DFT results

AgCuAu3Sn3 (P3m1), +3% biaxial strain in the (10-10) plane
functional: DFT-r2SCAN
remark: doubtful
E_strained − E_unstrained: 7.736 meV atom⁻¹

MnCu2 (P21/m)
functional: DFT-r2SCAN
remark: doubtful: it includes the strain energy of another functional's geometry
formation energy per atom: 0.0 eV per atom

NbPd2 (Immm), +2.4% biaxial strain in the (001) plane
functional: DFT-r2SCAN
lattice parameter a: 2.899 Å
b: 4.019 Å
lattice parameter c: 8.266 Å
theoretical density: 10.54 g/cm3
average distance from each atom to its closest neighbor: 2.749 Å
d_min(Nb–first shell): 2.749 Å

intermetallic Y3PdZn2Al3 (P-62m)
functional: DFT-r2SCAN
theoretical density: 5.380 g/cm3
average distance from each atom to its closest neighbor: 2.772 Å
lattice parameter a: 6.938 Å
lattice parameter c: 4.330 Å
average nearest-neighbor distance at the 9-coordinate Pd site: 2.767 Å

CaV2O4 (calcium vanadium oxide) (Fd-3m)
functional: DFT-PBEsol
remark: doubtful: the cell is unstable against strain in DFT
elastic stiffness c11: 160.4 GPa
elastic stiffness c12: 172.8 GPa
elastic stiffness c44: 38.38 GPa

intermetallic NbMoIr2Co4 (Cmmm)
functional: DFT-PBEsol
net spin moment: 0.1 Bohr magnetons per atom

intermetallic Hf3Pt (Pm-3n)
functional: DFT-PBEsol
K_0: 159 GPa

ordered NaBr0.5I0.5 (P4/mmm), P2/m configuration, 67% heteroatomic pairs
functional: DFT-HSE06
V/N: 31 Å³/atom

TiMo4Ge3 (titanium molybdenum germanide) (I4/mmm)
functional: PET-OMat-S (machine-learned potential)
remark: without LO-TO splitting
highest Γ-point phonon frequency: 253 cm^-1

BaCuGa3 (I4mm), +0.8% biaxial strain in the (001) plane
functional: PET-OMat-S (machine-learned potential)
V/N: 22 Å³/atom

intermetallic Cu4Al (P213), (110)-plane biaxial strain: +1%
functional: DFT-r2SCAN
V/N: 12 Å³/atom

rutile germanium oxide (P42/mnm)
functional: DFT-PBEsol
K_0: 231 GPa
experimental value: bulk modulus = 247 GPa (powder, diamond-anvil X-ray diffraction)